Calculated properties

the (010) ordered Ga1.5Al0.5NP surface in Cm (8.8 Å thick layer) was studied in DFT (PBEsol), where its calculated direct gap E_g,dir equals 1.517 eV.
Within HSE06 hybrid DFT, the (100) SiC surface in C2/m (19.9 Å thick layer) is found to have a calculated direct gap E_g,dir of 1.657 eV. When bulk SiC (3C, F-43m) is measured, the smallest direct gap is 6.0 eV (298 K).
CdSnCl4 in C2/m was studied in HSE06@PBE, where its calculated direct gap E_g,dir equals 4.150 eV.
Within DFT-LDA, the (100) alpha-CsHF2 surface (9.2 Å thick layer) is found to have a calculated direct gap E_g,dir of 6.521 eV.
Within HSE06@PBE, the (001) HfSiO4 surface in P21/c (5.0 Å thick layer) is found to have a calculated direct gap E_g,dir of 5.045 eV.
Within optB88-vdW, ordered W0.5Mo0.5Se2 in Pmma is found to have a calculated direct gap E_g,dir of 1.222 eV. Measurements on W0.5Mo0.5Se2 (alloy, P63/mmc) find a smallest direct gap of 1.6 eV (80 K, reflectance).
the (010) alpha-V2O5 surface in Pmmn (17.3 Å thick layer) was studied in HSE06 hybrid DFT, where its calculated direct gap E_g,dir equals 2.896 eV. As measured, bulk V2O5 (Pmmn) has a smallest direct gap of 2.3 eV (powder, diffuse reflectance).
MoW2S6 in Cm was studied in HSE06@PBE, where its calculated direct gap E_g,dir equals 1.537 eV.